First-principles data

According to DD-r²SCANH, tetragonal KRb2VO4 [I-42m] (at 2.5 GPa) has a calculated band-gap energy of 7.40 eV.
According to MS0, hexagonal NbRu5 [P-62m] has a cell volume per atom of 14.1 Å³ per atom.
According to rev-vdW-DF2, tetragonal GeP [I4mm] has a cell volume per atom of 18.1 Å³ per atom. Experiment gives GeP (C2/m) a volume of 20.75 Å³/atom (90 K, diffraction).
At the PBEsol level, defect chalcopyrite cadmium thioaluminate shows a static relative permittivity of 8.2.
According to PET-MAD-S 1.6 (machine-learned potential), tetragonal MoCuAl4 [I4/mmm] has a frequency of the lowest Γ-point optical mode (negative values denote imaginary frequencies) of 29.93 cm⁻¹.
According to HISS, tetragonal TaVC2 [P4/mmm] has an electronic density of states near the Fermi level (within about 0.4 eV) of 0.362 states/eV per atom, a highest Γ-point phonon frequency of the simulation cell of 745.0 cm⁻¹ and an E_mix (ref. TaC and VC, both Fm-3m) of 86.44 meV per atom.
According to PBEsol, tetragonal MgLa2 [I4/mmm] has a (ρλ)_ab of 10.33 10⁻¹⁶ Ω m² and a ρ × λ parallel to the c axis of 16.16 10⁻¹⁶ Ω m².
At the r²SCAN level, monoclinic In2GaAlP4 [Cm] shows an average nearest-neighbor distance at the 4-coordinate P site of 2.465 Å.